At the r²SCAN+rVV10 level, Rb2Ag3InTe4 (No. 132) shows a formation energy of -0.61 eV/atom. According to r²SCAN+U, BaEr2CoO5 (No. 71) has a formation energy of -3.19 eV/atom. According to DFT-PBE, ErTi2Ga4 (I4/mmm) has a formation energy of -0.53 eV/atom. According to DFT-r2SCAN, tetragonal barium cyanamide has a formation energy of -0.94 eV/atom. In experiments on BaCN2 (phase not stated), the formation enthalpy is -63.8 kcal/mol (298 K). According to r²SCAN+rVV10, Ca7N (R-3) has a formation energy of -0.33 eV/atom. At the DFT-r2SCAN level, Ta5N6 (No. 189) shows a formation energy of -1.00 eV/atom. According to DFT-PBE, Nb4Ir7Si6 (Im-3m) (no spin) has a formation energy of -0.57 eV/atom. According to DFT-r2SCAN, ScIr2Si2 (No. 57) has a formation energy of -0.98 eV/atom. According to DFT-PBE, CsHgBi (No. 152) has a formation energy of -0.27 eV/atom. According to DFT-PBE, AuWS2 (No. 194) has a formation energy of -0.42 eV/atom. At the r²SCAN+rVV10 level, cubic Rb3Bi (Fm-3m) shows a formation energy of -0.48 eV/atom. According to r²SCAN+rVV10, Tl2CuNbS4 (Fddd) has a formation energy of -0.75 eV/atom. According to r²SCAN+U, Mg2Mn2CrO8 (No. 8) has a formation energy of -2.24 eV/atom. According to r²SCAN+D4, bismuth tellurobromide (BiTeBr) (No. 156) has a formation energy of -0.56 eV/atom. In experiments on it, the formation enthalpy is -127.2 kJ/mol (298 K, from decomposition vapour pressure data). According to DFT-HSE06, Na2CoO3 (C2/m) has a formation energy of -1.27 eV/atom. At the DFT-r2SCAN level, SrB2S4 (No. 148) shows a formation energy of -1.09 eV/atom. At the r²SCAN+U level, vanadyl arsenate (VO(AsO4)) (No. 85) shows a formation energy of -1.82 eV/atom. At the r²SCAN+U level, FeOsF8 (No. 12) shows a formation energy of -2.13 eV/atom. At the DFT-r2SCAN level, Nb3Mo2Re3 (No. 155) shows a formation energy of -0.07 eV/atom. At the DFT-r2SCAN level, L12 VRh3 shows a formation energy of -0.41 eV/atom. According to r²SCAN+D4, Y2AlO3Cl3 (C2/m) has a formation energy of -3.13 eV/atom. At the DFT-r2SCAN level, Ti4N5 (No. 63) shows a formation energy of -1.70 eV/atom. At the DFT-r2SCAN level, Ba2BeB6O12 (R3m) shows a formation energy of -2.75 eV/atom. According to DFT-PBE, ScNbGa (I4/mmm) has a formation energy of -0.42 eV/atom. According to DFT-r2SCAN, BaSi3P2Se4 (No. 5) has a formation energy of -0.78 eV/atom. According to r²SCAN+rVV10, half-Heusler VRuSb (F-43m) has a formation energy of -0.31 eV/atom. At the r²SCAN+D4 level, IrSeBr (No. 186) shows a formation energy of -0.34 eV/atom. At the r²SCAN+rVV10 level, Bi2O3 (Pmn21) shows a formation energy of -1.28 eV/atom. In the lab, Bi2O3 (P21/c) shows a formation enthalpy of -577 kJ/mol, or -1.196 eV/atom (298 K). According to r²SCAN+rVV10, Li7N2Br (No. 160) has a formation energy of -0.67 eV/atom. According to DFT-PBE, Fe2V2O7 (C2/m) has a formation energy of -1.87 eV/atom. At the DFT-r2SCAN level, CuPN2 (No. 33) shows a formation energy of -0.24 eV/atom. At the r²SCAN+U level, LiTiF3 (No. 70) shows a formation energy of -3.19 eV/atom.